Simulation summary

Crystal, Space group, Case, Functional, Remark, Result, experiment
NaTl2InBr4, P2/m, -, PET-MAD-S 1.6 (machine-learned potential), -, shear modulus (Hill average) 7.31 GPa; Young's modulus (Hill average) 19.52 GPa; Poisson's ratio (Hill average) 0.335; longitudinal speed of sound in a polycrystal 2.371 km/s; transverse speed of sound in a polycrystal 1.181 km/s; elastic Debye temperature 121.4 K, -
Cr10 Cu1 Mn1, C2/m, -, PBEsol+DMFT, -, calculated band gap 0.0 eV, -
Mg3 Se4 Zn1, Amm2, -, DFT-r2SCAN, without LO-TO splitting, highest zone-center phonon frequency 315 cm-1, -
Hf2 In3 Mg3 Zr4, P-1, -, DFT (LDA), -, calculated band gap 0.0 eV, -
K2NiF4-type Rb2MgF4, -, "+3% strain along [100], no Poisson relaxation", HSE06+BSE, -, binding energy of the lowest direct exciton 1.579 eV; energy of the lowest bright exciton 6.857 eV; refractive index at 589 nm with excitons 1.498, -
wurtzite GaAs, P63mc, -0.5% biaxial strain in the (11-20) plane, DFT (LDA), -, volume 22 Å³/atom, unstrained GaAs (F-43m): volume 22.59 Å³/atom (diffraction)
Pb3 Se2 Te3 Zn2, R3m, -, DFT-r2SCAN, -, formation energy -0.4 eV/atom, -
HfNi2Si2, I4/mmm, at 10 GPa, HSEsol, -, lowest optical phonon at the zone centre (negative if imaginary) 162.4 cm⁻¹, -
As1 Ge1 Mg1 P1, I2_12_12_1, -, PBEsol+D3(BJ), doubtful, static dielectric constant 13, -
Hf1 O4 V2, Imma, -, DFT-PBEsol, -, formation energy -2.5 eV/atom, -
Rb2CdThSe4, P2/m, -, DD-PBE0, -, calculated smallest direct gap 2.925 eV, -
Hg1 Mg5 O6, C2/m, -, DFT-PBEsol, -, lowest optical phonon at the zone centre (negative if imaginary) 108.7 cm⁻¹, -
Hf1 Mo1, Cmme, -, DFT-PBEsol, without LO-TO splitting, highest zone-center phonon frequency 229 cm-1, -
Fe1 Pd1 Pt1 V1, I-4m2, -, DFT-r2SCAN, doubtful, lattice constant a 3.810 Å; lattice constant c 7.752 Å; density 12.05 g/cm³; mean distance to the nearest neighbour 2.694 Å, -
Na2 O6 Te1 Ti1, Fm-3m, -, DD-r²SCANH, -, onset of strong absorption (10 per μm) 5.137 eV; reflectance at 589 nm 10.69 %; refractive index at 589 nm 1.971; extinction coefficient at 589 nm 0.000; refractive index at 193 nm 1.728; extinction coefficient at 193 nm 1.780, -
Mg6Ga2N, Fm-3m, -, optPBE-vdW, -, formation energy -0.3 eV/atom, -
Al1 B2 N5 Sc2, R3m, -, DFT-r2SCAN, -, mean electron effective mass 0.46 m_e, -
Ni2Te, Cmcm, -, rVV10, -, density of states within about 0.2 eV of the Fermi level 1.228 states/eV per atom, -
Al1 B1 Ga2 P4, P-42m, lattice parameters set to Ga2AlBAs4 values, B3PW91, -, calculated band gap 1.9 eV, -
Ti2Zr2BiSb, Cmcm, -, PET-OMat-S (machine-learned potential), doubtful: the cell and its end members may not have kept one structure, energy of mixing from TiZrBi and TiZrSb in the I4/mmm structure 6.562 meV/atom, -
In1 K1 Mo1 O8 W1, P3m1, -, DFT (LDA), -, mean electronic relative permittivity 3.034; long-wavelength refractive index (mean over directions) 1.742; birefringence (extraordinary less ordinary index) -0.052, -
Cd1 Cu2 Se4 Si1, I-42m, -, PET-OMat-S+D3(BJ) (machine-learned potential), -, elastic constant C44 32.51 GPa; Poisson's ratio (Hill average) 0.350; longitudinal speed of sound in a polycrystal 4.239 km/s; transverse speed of sound in a polycrystal 2.034 km/s; elastic Debye temperature 242.7 K, -
IrN2, P21/c, +2.4% uniaxial strain along [010], SevenNet-l3i5 (machine-learned potential), -, lowest optical phonon at the zone centre (negative if imaginary) 117.8 cm⁻¹, -
K1 P1 Zn1, P6_3/mmc, -, DFT-r2SCAN, -, volume 24 Å³/atom, volume 24.48 Å³/atom (diffraction)